DFT results

We ran PET-OMat-S (machine-learned potential) on δ′-Al<sub>3</sub>Li (#221) and found that its longitudinal wave velocity of the polycrystalline aggregate is 6.635 km/s, its shear sound speed (polycrystalline) is 3.737 km/s and its elastic-constant Debye temperature T<sub>D</sub> is 488.6 K. When A15 HgTi<sub>3</sub> (#223) is calculated with PET-OMAD-S (machine-learned potential), the longitudinal wave velocity of the polycrystalline aggregate is 5.095 km/s, the shear sound speed (polycrystalline) is 2.929 km/s and the elastic-constant Debye temperature T<sub>D</sub> is 378.5 K. We ran DFT-LDA on Al<sub>3</sub>P<sub>2</sub>As (#44) and found that its longitudinal wave velocity of the polycrystalline aggregate is 7.101 km/s, its shear sound speed (polycrystalline) is 4.026 km/s and its elastic-constant Debye temperature T<sub>D</sub> is 485.0 K. We ran DFT (PBEsol) on LiBC (#194) (under uniaxial strain of +0.5% in the [1-100] direction) and found that its longitudinal wave velocity of the polycrystalline aggregate is 12.38 km/s, its shear sound speed (polycrystalline) is 7.875 km/s and its elastic-constant Debye temperature T<sub>D</sub> is 1314 K. When PdLi<sub>2</sub>O<sub>2</sub> (#71) (under uniaxial strain of -2.25% in the [010] direction) is calculated with DFT (PBEsol), the longitudinal wave velocity of the polycrystalline aggregate is 5.818 km/s, the shear sound speed (polycrystalline) is 3.070 km/s and the elastic-constant Debye temperature T<sub>D</sub> is 472.2 K. When In<sub>3</sub>BP<sub>4</sub> (#215) is calculated with DFT (PBEsol), the longitudinal wave velocity of the polycrystalline aggregate is 5.392 km/s, the shear sound speed (polycrystalline) is 2.944 km/s and the elastic-constant Debye temperature T<sub>D</sub> is 353.5 K. We ran DFT (PBEsol) on B20 CoSi and found that its longitudinal wave velocity of the polycrystalline aggregate is 7.759 km/s, its shear sound speed (polycrystalline) is 4.325 km/s and its elastic-constant Debye temperature T<sub>D</sub> is 653.6 K. Measurements on CoSi (P213) find a Debye temperature of 625 K (single crystal, from elastic constants, from measured low-temperature elastic constants). We ran DFT (PBEsol) on AlAs (ε<sub>biax</sub> = -2.25% in the (001) plane) and found that its longitudinal wave velocity of the polycrystalline aggregate is 5.900 km/s, its shear sound speed (polycrystalline) is 3.231 km/s and its elastic-constant Debye temperature T<sub>D</sub> is 381.1 K. Experimentally, unstrained AlAs (F-43m) has a longitudinal speed of sound of 5.7 km/s (approximate, derived from GaAs/AlAs superlattice line frequencies with elastic model, along growth axis, Raman folded acoustic phonons). Experimentally, unstrained AlAs (sphalerite, F-43m) has a Debye temperature of 417 K.